Li1 Nb1 S3 (R3c), (0001) biaxial strain, ε = -3%
functional: optB86b-vdW
computed band gap: 0.78 eV

TiWPtCu (P4mm)
functional: DFT-PBEsol
density ρ: 14.09 g/cm^3
mean nearest-neighbor separation: 2.615 Å
unit cell dimension a: 3.162 Å
unit-cell parameter c: 5.781 Å
⟨d_NN⟩ (Pt site, 14-fold coordination): 2.828 Å

O3 Zn1 Zr1 (R3c)
functional: DFT-HSE06
computed direct gap E_g,dir: 5.342 eV

Ge1 Ni3 Pd3 Si2 (P-6)
functional: DFT-PBE
DOS near E_F (about ±0.2 eV): 0.262 states/eV per atom

Cu3 Pt1 (Pm-3m)
functional: DFT-r2SCAN
DOS near E_F (about ±0.2 eV): 0.398 states/eV per atom

AgGaSeTe (P3m1)
functional: PBEsol+D3(BJ)
DOS near E_F (about ±0.2 eV): 0.426 states/eV per atom

ordered Mg0.25Cd0.25Zn0.5S (Pm)
functional: mBJ
computed band gap: 3.41 eV

Ag1 Au1 Zn2 (Fm-3m), (001) biaxial strain, ε = +0.8%
functional: BLYP
volume per atom: 17.3 A^3/atom
experiment: unstrained Ag1 Au1 Zn2 (Fm-3m): volume = 15.60 Å³/atom (diffraction)

VMn2Sn (Fm-3m)
functional: WC
remark: doubtful: it includes the strain energy of another functional's geometry
enthalpy of formation: -0.05 eV atom⁻¹

As1 Cd1 Cl1 Zn1 (R3m), under 1.5 GPa pressure
functional: DFT-PBEsol
volume per atom: 24.3 A^3/atom

Ca1 Cd1 Fe5 Zn5 (P3m1)
functional: MACE-MPA-0 (machine-learned potential)
remark: without LO-TO splitting
ω_max(Γ): 283 cm-1

C2 Ge2 Nb1 Si3 (P3m1)
functional: DFT (LDA)
remark: doubtful: it includes the strain energy of another functional's geometry
enthalpy of formation: 0.20 eV atom⁻¹

BC8 Ge, under 2.5 GPa pressure
functional: DFT-PBE
DOS near E_F (about ±0.2 eV): 0.200 states/eV per atom

Ga2 O4 Pb1 (Cc)
functional: DFT-PBE
remark: doubtful
electron effective mass: 0.98 mₑ

Ag1 Gd1 S2 (R3m)
functional: LAK
magnetic moment per atom: 1.75 Bohr magnetons per atom

Au1 Cu1 Sn2 (Pmma)
functional: DFT (LDA)
incompressibility: 99 GPa

ordered Ta0.125Nb0.875C (P2/m), (001) biaxial strain, ε = +2%
functional: DFT-PBEsol
unit cell dimension a: 5.559 Å
unit cell dimension b: 3.205 Å
unit-cell parameter c: 10.29 Å
density ρ: 8.533 g/cm^3
mean nearest-neighbor separation: 2.239 Å
shortest Nb–neighbor distance in the first coordination shell: 2.240 Å

ordered MoS1.25Se0.75 (P3m1), (0001) biaxial strain, ε = +2.4%
functional: PBE+D3(BJ)
out-of-plane strain normal to (0001): -0.841 %

Ta2WMo2 (C2/m), +1% biaxial strain in the (001) plane
functional: DFT (LDA)
DOS near E_F (about ±0.2 eV): 0.490 states/eV per atom

ordered In0.25Ga0.25Al0.5N (Cm), (001) biaxial strain, ε = -1%
functional: DFT-PBEsol
directional harmonic mean hole mass ⟨1/m_h*⟩⁻¹: 0.553 mₑ
strain energy per atom: 2.492 meV/atom
average in-plane normal stress (+ tensile, − compressive): -3.276 GPa

ordered Si0.5Ge0.5 (P-3m1)
functional: DFT-r2SCAN
computed band gap: 0.32 eV
experiment: Si0.5Ge0.5 (alloy, amorphous): optical gap = 1.45 eV (film, hydrogenated a-Si,Ge:H, about 50 at.% Ge, glow discharge, Tauc plot)

Cu2 Mn1 (Pnma)
functional: SevenNet-0 (machine-learned potential)
remark: doubtful: it relaxed to a cell whose proportions differ from the given one's by over 8%; without LO-TO splitting
ω_max(Γ): 238 cm-1

Y2Sc3N5 (R-3m), -1.5% biaxial strain in the (10-10) plane
functional: DFT-PBEsol
unit-cell parameter c: 39.48 Å
density ρ: 5.235 g/cm^3
mean nearest-neighbor separation: 2.270 Å
shortest N–neighbor distance in the first coordination shell: 2.249 Å
longest N–X distance (X = first-shell neighbor): 2.367 Å
out-of-plane strain normal to (10-10): 0.801 %

Cu1 Na1 Sc2 Te4 (P4/mmm)
functional: DFT-r2SCAN
DOS near E_F (about ±0.2 eV): 0.245 states/eV per atom

Al1 B5 P6 (Amm2)
functional: rev-vdW-DF2
volume per atom: 17.0 A^3/atom

C6 Cr3 Nb1 Ta2 (Pmmm), uniaxial [010] strain of +1.5%
functional: PET-OMat-S (machine-learned potential)
volume per atom: 10.4 A^3/atom

Ge2 Ni1 Pd2 Si1 (P-4m2)
functional: SevenNet-l3i5 (machine-learned potential)
single-crystal elastic constant C11: 162.2 GPa
single-crystal elastic constant C12: 173.1 GPa
single-crystal elastic constant C13: 141.2 GPa
single-crystal elastic constant C33: 160.6 GPa
single-crystal elastic constant C44: 17.29 GPa

ordered In0.5Ga0.5Se (P63mc)
functional: vdW-DF-cx
electron effective mass: 0.08 mₑ

Fe4PtNi2 (R-3m)
functional: DFT-PBE
magnetic moment per atom: 1.85 Bohr magnetons per atom

Ge1 Si1 W1 (I4mm), under 6 GPa pressure
functional: DFT-r2SCAN
DOS near E_F (about ±0.2 eV): 0.094 states/eV per atom

InGa2Al2Sb5 (Cm)
functional: DFT-PBE
unit cell dimension a: 14.78 Å
unit cell dimension b: 4.459 Å
unit-cell parameter c: 10.92 Å
density ρ: 4.866 g/cm^3
mean nearest-neighbor separation: 2.708 Å
β angle of the conventional unit cell: 119.5 °

In5AgTe3 (P-62m), on the lattice of Na5AgTe3
functional: DFT-r2SCAN
DOS near E_F (about ±0.2 eV): 0.341 states/eV per atom